Simulation summary

MACE-MPA-0 (machine-learned potential) gives YIn2Ga9N12 (P1, #1) (biaxial ε∥ = +3%, (010) plane) an energy relative to the unstrained cell of 17.40 meV/atom and a mean in-plane stress, positive in tension of 6.984 GPa. LDA predicts that BAs (P63/mmc, #194) (biaxial ε∥ = +1%, (0001) plane) has a lowest optical phonon at the zone centre (negative if imaginary) of 23.25 cm⁻¹. SevenNet-0 (machine-learned potential) gives hexagonal CrSi2 (biaxial ε∥ = -1.5%, (0001) plane) (remark: without LO-TO splitting) a highest zone-center phonon frequency of 354 cm⁻¹. In experiments on CrSi2 (P6222), the highest zone-centre phonon is 456 cm⁻¹ (the highest Raman-active mode, at 295 K, by Raman spectroscopy, on a single crystal). EAM (force field) gives W4Ag (I4/mmm) a lowest optical phonon at the zone centre (negative if imaginary) of 105.4 cm⁻¹. GGA-PBEsol gives V3GeS4O (P-6m2, #187) a density of states within about 0.2 eV of the Fermi level of 0.631 states/eV per atom, a spin polarisation near the Fermi level of 72.98 % and a largest spin moment on one atom of 1.855 μB. GGA-PBE gives CdSe (Fm-3m) a mean Fermi velocity of 4.319 10⁵ m/s. r²SCAN predicts that In3Ga3PAs5 (Pmm2) has a mean electron effective mass of 0.03 electron masses. HSE06@PBE gives BeBrCl (Pbam, #55) (under uniaxial strain of -3% in the [001] direction) a calculated band gap of 6.9 eV. PET-MAD-S 1.6 (machine-learned potential) gives 21R-SiC (under uniaxial strain of -0.75% in the [1-100] direction) a volume of 10 Å³ per atom. Measurements on unstrained SiC (P3m1) find a volume of 10.34 Å³/atom (diffraction). GGA-PBE gives Rb2Sr8Si3S5 (Fmm2, #42) a formation energy of -1.0 eV per atom. GGA-PBE gives Mg2PdZn (P4/mmm, #123) (remark: doubtful) a mean Fermi velocity of 10.13 10⁵ m/s. GGA-PBEsol predicts that LaYAl2O6 (I-42m) (+2.4% uniaxial strain along [110]) has a calculated band gap of 3.6 eV.